First-principles data

HSE run on monoclinic Bi3AuNi [P2_1/m, no. 11] finished: calculated band gap = 0.00 eV
HISS run on tetragonal TiHfSi [P4/nmm, no. 129], uniaxial strain ∥ [110]: +1.6% finished: calculated band gap = 0.00 eV
BEEF-vdW run on orthorhombic Mo2SiGe [Pmmm, no. 47] finished: calculated band gap = 0.00 eV
HSE run on trigonal Zn2Cd3MgSe6 [P3m1, no. 156], +2.4% (11-20) biaxial strain finished: calculated band gap = 1.57 eV
BLYP run on rhombohedral Zn4KP3 [R-3m, no. 166] finished: calculated band gap = 0.47 eV
GGA-PBEsol run on Ba2CuNiGe6 [Amm2], at 8 GPa finished: calculated band gap = 0.00 eV
GGA-PBEsol run on TaTiCo4Al4 [Cmmm] finished: calculated band gap = 0.00 eV
HSE run on rhombohedral CuLaAs2 [R-3m, no. 166] finished: calculated band gap = 0.00 eV
PBE0 run on monoclinic AlGa2SbAs2 [Cm, no. 8] finished: calculated band gap = 1.95 eV
PBE0 run on Cd2AlNO2 [Cmc21] finished: calculated band gap = 2.65 eV
GGA-PBEsol run on CdZn3Se4 [Pmm2] finished: calculated band gap = 0.94 eV; vs lab value: CdZn3Se4 (alloy, F-43m): band gap = 2.46 eV (film, 15 K, photoluminescence)
revPBE0 run on trigonal Al4GaInP6 [P3m1, no. 156], -2% (0001) biaxial strain finished: calculated band gap = 2.26 eV
DFT-LDA run on Mg3ZnO4 [Pmm2] finished: calculated band gap = 1.82 eV
DFT-LDA run on triclinic Hg3CdMgO5 [P1, no. 1] finished: calculated band gap = 0.34 eV
GGA-PBEsol run on PdNiGe [P4/nmm], +1% uniaxial strain along [110] finished: calculated band gap = 0.00 eV
GFN1-xTB (tight binding) run on TiS2 [I41/amd] (remark: doubtful: it relaxed to a cell whose proportions differ from the given one's by over 8%) finished: calculated band gap = 0.62 eV; vs lab value: TiS2 (1T, P-3m1): band gap = 0.17 eV
r²SCAN run on monoclinic Al2SeS [P2/m, no. 10] finished: calculated band gap = 1.90 eV
HSE run on CuYTe2 [R3m] finished: calculated band gap = 1.01 eV; vs lab value: CuYTe2 (low-temperature trigonal, P-3m1): band gap = 0.6 eV (ceramic)
ωB97X run on RbBa2SbO [P4/mmm] finished: calculated band gap = 4.58 eV
LAK run on tetragonal PtBa2H4 [I4/mmm, no. 139] finished: calculated band gap = 2.13 eV
HSE run on tetragonal TiHf2SiO8 [I-4m2, no. 119] finished: calculated band gap = 5.47 eV
optB86b-vdW run on orthorhombic Al4GaPAs4 [Imm2, no. 44] finished: calculated band gap = 1.48 eV
BEEF-vdW run on rhombohedral AlGaB3N5 [R3m, no. 160], at a pressure of 10 GPa finished: calculated band gap = 2.57 eV
HSE run on Mn2RuAl3 [P4/mmm] finished: calculated band gap = 0.00 eV
HSE run on orthorhombic NiLaGe3 [Fmm2, no. 42] finished: calculated band gap = 0.00 eV
BLYP+U run on chalcopyrite ZnSnN2 [I-42d], at 7.5 GPa finished: calculated band gap = 0.30 eV
DD-PBE0 run on RhClI2 [C2/m] finished: calculated band gap = 2.01 eV
DFT-LDA run on cubic AlOsMoLi [F-43m, no. 216], +1.2% (001) biaxial strain finished: calculated band gap = 0.00 eV
HSE run on tetragonal Ca2TeO [P4/mmm, no. 123] finished: calculated band gap = 2.50 eV
HISS+SOC run on cubic InPdRuAl [F-43m, no. 216] finished: calculated band gap = 0.00 eV
HSE run on tetragonal Ni2BaP2 [I4/mmm, no. 139], +3.6% (001) biaxial strain finished: calculated band gap = 0.00 eV; vs lab value: unstrained Ni2BaP2 (122 type, I4/mmm): band gap = 0 eV (a metal, no gap)
HSE run on KTaN2 [I-42d] finished: calculated band gap = 3.68 eV; vs lab value: KTaN2 (Pbca): band gap = 2.5 eV (powder, diffuse reflectance)